First-principles data

Compound, Space group, System, lab value, Functional, Remark, Result
ordered MoS0.25Se1.75, #8, "ultrathin sheet, layer count 1", -, DFT-LDA, doubtful, ionization potential (IP) 5.6 eV
MgO (magnesia), -, -, "shear modulus = 130.3 GPa (cubic), Young's modulus = 310 GPa (NaCl type, polycrystal), C11 = 286 GPa (single crystal, 298 K, adiabatic), C12 = 95.36 GPa, C44 = 155.8 GPa (single crystal, 300 K), Poisson's ratio = 0.18 (298 K)", PBE+D3, -, polycrystalline shear modulus in the Voigt-Reuss-Hill approximation 128.3 GPa; E_Hill 300.5 GPa; stiffness matrix element C11 287.2 GPa; stiffness matrix element C12 84.43 GPa; stiffness matrix element C44 150.3 GPa; Poisson's ratio (Hill) 0.171
ordered Mg0.5Cd0.5Te, #160, "vanadium substituting for Cd, 1/7 substitution", -, WC, -, calculated largest gap near E_F 0.724 eV; calculated HOMO-LUMO gap 0.230 eV
CrN3TiZr, #156, "neutral Ti on the Zr site (Ti(Zr)), 24-atom simulation cell", -, GGA-PBE, -, average outward displacement of the defect's nearest neighbors -0.062 Å; largest displacement of a host atom 0.075 Å
Ga2AlAs2P, I-4m2, -, -, HSE06@PBE, -, calculated largest gap near E_F 1.830 eV; calculated HOMO-LUMO gap 1.830 eV
ordered Hf0.5Zr0.5O2, #115, "neutral Hf vacancy (V(Hf)), +2.4% biaxial strain in the (001) plane, 48-atom supercell", -, DFT-LDA, -, average outward displacement of the defect's nearest neighbors 0.104 Å; largest displacement of a host atom 0.253 Å
Ba2CuHgO4, #123, -, -, GGA-PBEsol, doubtful, density of states within about 0.4 eV of the Fermi energy 0.100 states/eV per atom
Ni2GaBi, Pmc21, "(010) surface, 18.0 Å film", -, GGA-PBEsol, -, E_vac − E_F 4.3 eV
BaCClNS(010) surface, #11, t_film = 4.6 Å, -, RPBE, doubtful: it includes the strain energy of another functional's geometry, specific surface energy 0.1 J/m2
CsPbBr3, I4/mcm, -, "CsPbBr3 (Pnma): volume = 39.66 Å³/atom (293 K, diffraction)", GGA-PBEsol, -, cell volume per atom 39 Å³/atom
PtS4V, #164, -, -, rev-vdW-DF2, -, density of states within about 0.4 eV of the Fermi energy 0.466 states/eV per atom; spin polarization near the Fermi level 61.03 %; largest atomic spin magnetic moment 1.118 μ_B
Pt2SSe3, P2/m, "sheet, 1 layer", -, DFT-LDA, -, calculated lowest direct bandgap 1.468 eV
C3GeSn4, #215, -, -, GGA-PBEsol, -, polycrystalline shear modulus in the Voigt-Reuss-Hill approximation 55.45 GPa; E_Hill 140.6 GPa; ω_max(Γ) of the simulation cell 516.7 cm⁻¹; excess enthalpy over a mechanical mixture of F-43m SnGe and F-43m SnC 218.0 meV atom⁻¹
rutile-type CaBr2, P42/mnm, -, "CaBr2 (Pnnm): formation enthalpy = -683.2 kJ/mol (single crystal, 298.15 K, solution calorimetry)", GGA-PBE, -, ΔE_f -2.1 eV/atom
ordered Si0.5Ge0.5(11-20) surface, #164, "hydrogen-terminated film, 9.9 Å thick", -, GGA-PBEsol, -, ionization potential (IP) 4.6 eV
ordered Ta0.5Nb0.5N(100) surface, #44, t_film = 5.9 Å, -, GGA-PBE, -, average nearest-neighbor distance 2.115 Å; slab thickness d between the centres of the outermost atoms 4.266 Å; closest atom–atom distance 2.050 Å
CsFLaN, #160, -, -, PBE+D3(BJ), doubtful: it includes the strain energy of another functional's geometry, ΔE_f -1.9 eV/atom
ordered AlTe0.5Se0.5, #160, "ultrathin sheet, layer count 1", -, vdW-DF-cx, doubtful, ionization potential (IP) 5.3 eV
As2BeSn(11-20) surface, #160, t_film = 8.0 Å, -, GGA-PBE, -, specific surface energy 0.6 J/m2
Cd2Se2SnTe(11-20) surface, #156, t_film = 4.2 Å, -, GGA-PBEsol, -, ionization potential (IP) 5.3 eV
ordered KBr0.75Cl0.25, #229, -, -, GGA-PBE, -, ΔE_f -1.8 eV/atom
O2STeZr2, #4, -, -, DFT-LDA, -, cell volume per atom 16 Å³/atom
ScAgSn, P31m, -, -, DFT-LDA, -, density of states within about 0.4 eV of the Fermi energy 0.322 states/eV per atom
N4SiSnZn2, #7, -, -, GGA-PBEsol, doubtful: it includes the strain energy of another functional's geometry, ΔE_f -0.5 eV/atom
ordered Ga0.75Al0.25As(010) surface, #8, t_film = 4.1 Å, -, GGA-PBE, -, average nearest-neighbor distance 2.434 Å; slab thickness d between the centres of the outermost atoms 2.507 Å; closest atom–atom distance 2.428 Å
antiperovskite Co3InN, -, -, -, r2SCAN meta-GGA, doubtful, cell volume per atom 11 Å³/atom
β-MgCl2, P-3m1, "neutral Mg vacancy, under +1% of biaxial strain in the (0001) plane, 27-atom cell", -, rVV10, -, average outward displacement of the defect's nearest neighbors 0.015 Å; largest displacement of a host atom 0.052 Å
TiO (titanium(II) oxide), #189, -, TiO (phase not stated): formation enthalpy = -543 kJ/mol (298 K), MACE-MPA-0 (machine-learned potential), -, ΔE_f -2.5 eV/atom
PtSeTe, P3m1, -, -, GGA-PBE, doubtful: it includes the strain energy of another functional's geometry, ΔE_f -0.3 eV/atom
Al3CuNi, #164, "Li substituting for Cu (Li(Cu)), 1/6 substitution", -, r2SCAN meta-GGA, -, density of states within about 0.4 eV of the Fermi energy 0.191 states/eV per atom
Ti2VCN2, P3m1, -, -, r2SCAN meta-GGA, -, density of states within about 0.4 eV of the Fermi energy 0.444 states/eV per atom
LiZnPS4 (lithium zinc thiophosphate), #82, "Si substituting for P (Si(P)), 1/5 substitution", -, GGA-PBEsol, doubtful, total spin moment per cell 0.163 μ_B; largest atomic spin magnetic moment 0.014 μ_B